First-principles data

enargite Cu3AsS4, Cd dopant on an As site, 1 out of 4
functional: HSE06
computed maximum bandgap in the neighbourhood of the Fermi energy: 0.793 eV
computed gap between the highest occupied and lowest unoccupied levels: 0.000 eV
lab value: undoped Cu3AsS4 (Pmn21): band gap 1.24 eV

tetragonal SnZnTi2 (P4/mmm, No. 123), neutral Ti-site vacancy, 32-atom host supercell
functional: r2SCAN
density of states within about 0.4 eV of the Fermi energy: 0.751 states/eV per atom